[MACE-MPA-0 (machine-learned potential)] ordered Mg0.25Hg0.75O (space group P3m1): atomic volume = 16.8 Å³/atom
[PBE+D3(BJ)] InTe (space group P63/mmc), at 1.5 GPa: atomic volume = 33.6 Å³/atom; vs experimental value: InTe (Fm-3m) at ambient pressure: volume 29.22 Å³/atom (diffraction)
[DFT (PBE)] Ta2WSi6 (tantalum tungsten silicide) (space group C222): atomic volume = 14.4 Å³/atom
[PBE+D3] ordered Mg0.5Zn0.5O (space group P3m1), at 5 GPa: atomic volume = 11.7 Å³/atom
[PET-OMAD-S (machine-learned potential)] Ba2TiSnO6 (barium titanium tin oxide) (space group P4/mmm), biaxially strained by +3% in the (001) plane: atomic volume = 13.9 Å³/atom
[DFT (PBE)] SnPbGe2P2As2 (space group Cm): atomic volume = 23.0 Å³/atom
[DFT-LDA] Zr4CN3 (space group Cmmm), ε_[001] = +1%, uniaxial: atomic volume = 11.8 Å³/atom
[PET-OMat-S (machine-learned potential)] intermetallic TiCo2Al2 (space group I4/mmm): atomic volume = 13.4 Å³/atom
[DFT (PBEsol)] LuScSi2O7 (space group C2), C2 ordering, 100% unlike pairs: atomic volume = 12.0 Å³/atom
[DFT (PBEsol)] Au2CdSiSe4 (space group I-4): atomic volume = 24.8 Å³/atom
[MACE-MPA-0 (machine-learned potential)] ordered Cd0.5Zn0.5S (space group P3m1), at 6 GPa: atomic volume = 21.3 Å³/atom
[DFT-LDA] demicheleite-(Cl) (BiSCl), ε_[010] = -3%, uniaxial: atomic volume = 23.5 Å³/atom; vs experimental value: unstrained BiSCl (Pnma): volume 25.33 Å³/atom (diffraction)
[DFT (PBE)] Sm2Fe3Zn3Si3 (space group Amm2): atomic volume = 16.8 Å³/atom
[PET-OMAD-S (machine-learned potential)] B2 ScAl (space group Pm-3m): atomic volume = 18.7 Å³/atom
[DFT (PBE)] Ba4HfZrTi2O12 (space group Amm2), biaxially strained by +2% in the (100) plane: atomic volume = 14.6 Å³/atom
[vdW-DF-cx] VTi3Si2Ge2 (space group Pm), biaxially strained by +2.4% in the (010) plane: atomic volume = 15.4 Å³/atom
[SevenNet-l3i5+D3(BJ) (machine-learned potential)] InAs (indium arsenide): atomic volume = 28.6 Å³/atom; vs experimental value: volume 27.79 Å³/atom (diffraction)
[PET-MAD-S 1.6 (machine-learned potential)] Sn2CGe (space group R3m): atomic volume = 21.9 Å³/atom
[PBE+D3(BJ)] BiInSb2Te6 (space group Cm), +1% uniaxial strain along [010]: atomic volume = 31.8 Å³/atom
[r2SCAN meta-GGA] Ba2YInSe5 (barium yttrium indium selenide) (space group Cmc2_1): atomic volume = 30.4 Å³/atom; vs experimental value: volume 29.37 Å³/atom (153 K, diffraction)
[DFT (PBEsol)] Zr3O (zirconium oxide) (space group P6_322), ε_[11-20] = -1%, uniaxial: atomic volume = 17.4 Å³/atom; vs experimental value: unstrained Zr3O (R-3c): volume 17.83 Å³/atom (diffraction)
[DFT (PBE)] AuSi2Sb2 (space group C2/c): atomic volume = 24.4 Å³/atom
[DFT-LDA] AlGaP2 (space group P-4m2): atomic volume = 20.1 Å³/atom
[DFT (PBEsol)] ZrTaNb2N4 (zirconium tantalum niobium nitride) (space group P3m1): atomic volume = 10.7 Å³/atom